Computed values

Crystal  Symmetry  Case  Functional  Result  experimental value
Bi4PO4Cl  C2/m  -  DFT-PBE  cell volume per atom 19.5 Å3/atom  -
InAlN2  I-42d  Pb substituting for In, 1 in 8  SevenNet-l3i5 (machine-learned potential)  substitutional energy 2.00 eV  -
ZrSeS2  Pm  -  PET-OMAD-S+D3(BJ) (machine-learned potential)  enthalpy of formation -1.31 eV per atom  -
Ag2GaVTe4  I-4  -  DFT (LDA)  a-axis lattice constant 6.150 angstrom; c-axis length 12.12 angstrom  -
CsK3Na4Se4  P-43m  -  DFT-r2SCAN  cell volume per atom 34.3 Å3/atom  -
TaWN2  P-6m2  -  DFT-PBE  cell volume per atom 10.6 Å3/atom  -
Ti3CrN4  P4/mmm  Cl_N (next to 6 Ti), 1 of 16 replaced  DFT-PBEsol  density of states N(E) averaged over approximately E_F ± 0.4 eV 0.409 states/eV per atom; spin polarization near the Fermi level -1.67 %; net spin magnetisation per cell 9.309 μ_B; highest spin magnetic moment among all atomic sites 1.974 μ_B  -
orthorhombic GeS  Pnma  two-dimensional crystal, 3L  HSE06@PBE  calculated band gap 2.02 eV  GeS (Pnma): band gap 1.6 eV (nanostructure, 60 layers, absorption edge)
orthorhombic PtSi  -  (010) face, 5.4 Å thick film  MACE-MPA-0 (machine-learned potential)  surface energy per unit area 1.41 J/m^2  -
InGaScSb3  I4mm  -  DFT-PBEsol  density of states N(E) averaged over approximately E_F ± 0.4 eV 0.468 states/eV per atom  -
orthorhombic KNbO3  -  -  DFT-PBE  calculated band gap 2.24 eV  -
BiSb5Se3Te6  Cm  sheet, 1 layer  PET-OMAD-S+D3(BJ) (machine-learned potential)  energy of cleavage 0.71 J/m^2  -
Li2HOI  Pnma  (001) surface, 9.9 Å film  DFT-HSE06  electron affinity 1.76 eV  -
ordered Ge0.5Si0.5C  R3m  neutral C_i, 28-atom supercell  DFT-PBEsol  net spin magnetisation per cell 2 μ_B; highest spin magnetic moment among all atomic sites 0.350 μ_B  -
MgZnGeO4  I212121  neutral V_Ge, 28-atom supercell  DFT-PBEsol  net spin magnetisation per cell 4 μ_B; highest spin magnetic moment among all atomic sites 0.706 μ_B  -
MgHgZnTe3  P3m1  (11-20) face, 6.7 Å thick film  HSE06@PBE  electron affinity 3.44 eV  -
ThPt3  P63/mmc  -  DFT-r2SCAN  enthalpy of formation -1.14 eV per atom  -
NbS2  P63/mmc  two-dimensional crystal, 5L  DFT (LDA)  electron work function 6.37 eV  -
cubic BaF2  -  (111) face, 3.6 Å thick film  DFT-PBE  ionization energy 7.11 eV  -
NbPt2  Immm  (010) surface, 4.0 Å film  DFT-PBEsol  electron work function 5.26 eV  -
PbSn4  I-4m2  -  PET-MAD-S 1.6 (machine-learned potential)  lowest zone-center optical phonon frequency (negative if imaginary) 24.63 1/cm  -
bcc K  -  -  WC  density of states N(E) averaged over approximately E_F ± 0.4 eV 0.766 states/eV per atom  -
In2AlGa5N2As6  Cm  -  DFT-PBE  mass per unit volume 5.241 g cm⁻³; avg. NN distance r_NN 2.245 angstrom; a-axis lattice constant 11.06 angstrom; cell length b 7.917 angstrom; c-axis length 7.836 angstrom; conventional unit cell angle β 90.08 °  -
γ′-Ni3Al  Pm-3m  -  DFT-r2SCAN  density of states N(E) averaged over approximately E_F ± 0.2 eV 0.578 states/eV per atom; Fermi-surface average of v_F 3.185 10⁵ m/s; spin polarization near the Fermi level -62.44 %; highest spin magnetic moment among all atomic sites 0.328 μ_B  ordered moment 0.075 μB (cubic Cu3Au type (L1_2), for Ni, magnetisation)